Simulation summary

At the GGA-PBE level, ordered Ba0.5Sr0.5O [R-3m, rhombohedral] (-4.5% biaxial strain in the (0001) plane, other dimensions held) shows a mean electron mass of 0.48 m_e. According to GGA-PBEsol, HfSi4C3Ge2 [I-4m2, tetragonal] (-3% uniaxial strain along [001], other dimensions held) has a density of states within about 0.2 eV of the Fermi level of 0.282 states/eV per atom and a uniaxial stress, positive in tension of -6.878 GPa. According to rSCAN, Hf3Ti3Al6C10 [P3m1] (at 10 GPa) has a density of states within about 0.4 eV of the Fermi level of 0.102 states/eV per atom. According to r²SCAN, AlGaNAs [P3m1] has a density of states within about 0.2 eV of the Fermi level of 0.114 states/eV per atom. At the GGA-PBEsol level, L12 MgAg3 [Pm-3m, cubic] (+0.5% biaxial strain in the (001) plane) shows a density of 8.474 g/cm³, a mean distance to the nearest neighbour of 2.884 Å, a shortest distance from Mg to its first shell of neighbours of 2.884 Å, a longest distance from Mg to its first shell of neighbours of 2.899 Å and a strain normal to the (001) plane of -0.560 %. According to GGA-PBEsol, HfNi4Sn [F-43m] (-2% biaxial strain in the (001) plane) has a calculated band gap of 0.00 eV. At the GGA-PBEsol level, iridium platinum silicide (IrPtSi2) [Pmn2_1, orthorhombic] shows a volume of 14.4 Å³/atom. At the PBEsol+D3(BJ) level, ordered Sn0.25Si0.75O2 [P2/m, monoclinic] (+1.5% uniaxial strain along [001]) shows a hole mass (harmonic mean over directions) of 1.391 m_e. According to r2SCAN+rVV10, the Fe-Co-Ni compound Fe8Co7Ni [P4/mmm, tetragonal] (-3% biaxial strain in the (001) plane, other dimensions held) has a net moment of 2.29 μB/atom. According to LAK, indium yttrium aluminum nitride (In2YAlN4) [I-4, tetragonal] has a mean electron mass of 0.29 m_e. According to r²SCAN, CaHgGeSb2 [P-6m2, hexagonal] (-2.4% biaxial strain in the (0001) plane) has a strain normal to the (0001) plane of 6.035 %. At the GGA-PBE level, rock-salt InTe shows a lattice constant a of 6.287 Å, a density of 6.480 g/cm³ and a mean distance to the nearest neighbour of 3.143 Å. Experiment gives it a = 6.177 Å (298 K). Experiment gives InTe (tetragonal, I4/mcm) a density of 6.29 g/cm³. At the GGA-PBE level, AgPbLaTeO6 [F-43m, cubic] shows a lowest optical phonon at the zone centre (negative if imaginary) of -249.1 cm⁻¹. According to GLLB-SC, BaTiS2H2 [Pmm2, orthorhombic] (on the lattice of BaTiSe2H2) has a calculated smallest direct gap of 1.383 eV. At the GGA-PBE level, tantalum tungsten silicide (Ta3WSi2) [C2, monoclinic] (+1.2% shear strain between [001] and [010]) shows a density of states within about 0.4 eV of the Fermi level of 0.636 states/eV per atom, an energy relative to the unstrained cell of 0.797 meV/atom and a shear stress of 1.369 GPa. At the GGA-PBE level, ordered CuGa1.5Al1.5 [P-4m2, tetragonal] (at 5 GPa) shows a density of states within about 0.2 eV of the Fermi level of 0.328 states/eV per atom.